First-principles data

| crystal | space group | system | experiment | functional | remark | result |
|---|---|---|---|---|---|---|
| CaB2SiO6 | R-3 | - | - | DFT (LDA) | doubtful: it includes the strain energy of another functional's geometry | formation enthalpy -3.07 eV atom⁻¹ |
| (100)-oriented HfMoN surface | P4/nmm, no. 129 | 9.5 Å thick layer | - | MS-B86bl | doubtful: it includes the strain energy of another functional's geometry | surface formation energy 3.06 J/m2 |
| BaSn2O3 | Imma | - | - | SevenNet-l3i5 (machine-learned potential) | doubtful: it relaxed to a cell whose proportions differ from the given one's by over 8%; without LO-TO splitting | top zone-centre optical mode 444 cm^-1 |
| MgMn2O8 | P-3m1 | sheet, 2 layers | - | HSE06+D3 | - | ionization potential 9.45 eV |
| ScNiF5 | C2/c, no. 15 | - | - | DFT-PBEsol | not the ground state | maximum local spin moment 1.687 Bohr magnetons |
| (010)-oriented InAlS2 surface | Ima2, no. 46 | 18.0 Å thick layer | - | DFT-PBEsol | - | surface formation energy 0.45 J/m2 |
| ZnSn2 | I4/mcm, no. 140 | Ga(Zn) center, 1-in-8 replacement | - | DFT-r2SCAN | - | average DOS within approximately ±0.4 eV of the Fermi level 0.407 states/eV per atom |
| Zr6MoRh | I4/mmm | (100) surface, 7.0 Å film | - | DFT-r2SCAN | - | mean nearest-neighbor separation 2.820 Å; slab thickness d between the centres of the outermost atoms 4.623 Å; minimum atomic pair distance r_min 2.719 Å |
| Al21Si2P10As9 | P1 | close pair | - | DFT-HSE06 | doubtful: it includes the strain energy of another functional's geometry | pairwise interaction energy ΔE_int (positive = repulsive) -1.101 eV |
| (110)-oriented YbPtSb surface | F-43m, no. 216 | 6.9 Å thick layer | - | SOGGA | doubtful: it includes the strain energy of another functional's geometry | surface formation energy 0.97 J/m2 |
| rutile SnO2 | P42/mnm | Pt substituting for Sn, 1 in 8 | - | MACE-MPA-0 (machine-learned potential) | - | ΔE_sub 3.90 eV |
| (100)-oriented TbRh2B2C surface | I4/mmm, no. 139 | 7.5 Å thick layer | - | DFT-PBEsol | - | magnetic moment 1.02 μB per atom |
| (100)-oriented Ir3CuZn4 surface | I4/mmm, no. 139 | 10.5 Å thick layer | - | r2SCAN+SOC | - | electron work function 4.98 eV |
| ScBiO3 | P21/c | - | - | DFT-HSE06 | - | length of lattice vector a 6.657 Å; b lattice parameter 5.577 Å; unit cell dimension c 7.685 Å; D_calc 7.122 g/cm³; mean nearest-neighbor separation 2.089 Å; lattice angle β of the conventional cell 99.23 ° |
| ZnIr2Sn2 | P-3m1, no. 164 | - | - | DFT (LDA) | - | average DOS within approximately ±0.4 eV of the Fermi level 0.429 states/eV per atom |
| Mg2GePbP4 | I-4 | - | - | MACE-MPA-0 (machine-learned potential) | - | second-order elastic constant C44 25.02 GPa; Poisson's ratio (Voigt–Reuss–Hill average) 0.367; longitudinal sound velocity vl (polycrystalline) 4.848 km/s; aggregate shear-wave velocity VS 2.222 km/s; Debye temperature from elastic wave velocities 255.8 K |
| HfNAt | Pmmn, no. 59 | 2D sheet, 1 layer thick | - | sX-LDA | - | CBM depth below vacuum 4.34 eV |
| Ca2YAu2AgIn3 | Cm | - | - | AM05 | - | average DOS within approximately ±0.4 eV of the Fermi level 0.505 states/eV per atom |
| Al8C3N4 | R-3m, no. 166 | Sn(Al) center (next to 1 C and 3 N), 1-in-24 replacement | - | DFT-PBEsol | - | average DOS within approximately ±0.4 eV of the Fermi level 0.055 states/eV per atom |
| CaIrO3-type MgGeO3 | - | - | MgGeO3 (Pbca): optical gap 5.68 eV (polycrystal, 295 K, diffuse reflectance) | vdW-DF-cx | - | computed max. energy gap near EF 3.066 eV; computed gap between the highest occupied and lowest unoccupied levels 3.066 eV |
| Cu2ZrF8 | I422 | (101) surface, 9.4 Å film | - | DFT-PBEsol | - | surface formation energy 0.41 J/m2 |
| HfZr2Fe4Co5 | P1, no. 1 | - | - | DFT-r2SCAN | - | mean atomic volume 13.7 Å^3/atom |
| SnGe7Se3Te5 | Pm, no. 6 | neutral Ge(Se) center (site 1 of 3), 32-atom host supercell, chemical potentials taken from the elemental phases | - | vdW-DF-cx | doubtful: it includes the strain energy of another functional's geometry | formation energy E_f 1.63 eV |
| SrCuGe | I41md | (110) surface, 6.1 Å film | - | SevenNet-0 (machine-learned potential) | - | surface formation energy 0.68 J/m2 |
| (110)-oriented Ti4CoPd surface | P4/mmm, no. 123 | 8.5 Å thick layer | - | DFT-PBEsol | - | average DOS within approximately ±0.2 eV of the Fermi level 1.129 states/eV per atom; maximum local spin moment 0.000 Bohr magnetons |
| Ba2TiMnSe6 | - | (10-10)-cut slab, ≈12-Å-thick layer | - | DFT-HSE06 | not the ground state | ionization potential 4.31 eV |
| Ta4Re3Ir | Pmmm, no. 47 | - | - | DFT-r2SCAN | - | computed VBM–CBM gap 0.00 eV |
| Sc4Hf4Bi3As | I4mm, no. 107 | - | - | DFT-PBEsol | - | mean atomic volume 22.3 Å^3/atom |
| (100)-oriented orthorhombic perovskite NaFeF3 surface | - | 5.7 Å thick layer | - | HISS | doubtful: this k-mesh is coarse for a metal | ionization potential 6.34 eV |
| W2Se3Te | P-6m2, no. 187 | neutral W(Te) center, 48-atom supercell | - | rVV10 | - | computed max. energy gap near EF 0.372 eV; computed gap between the highest occupied and lowest unoccupied levels 0.000 eV |
| Co2NiCu3Al6 | P1, no. 1 | Mg(Cu) center (site 2 of 3), 1-in-9 replacement | - | DFT-r2SCAN | doubtful | net spin magnetisation per cell 3.818 Bohr magnetons |
| (100)-oriented SrAu2Zn2 surface | P4/nmm, no. 129 | 9.0 Å thick layer | - | DFT-r2SCAN | - | electron work function 3.56 eV |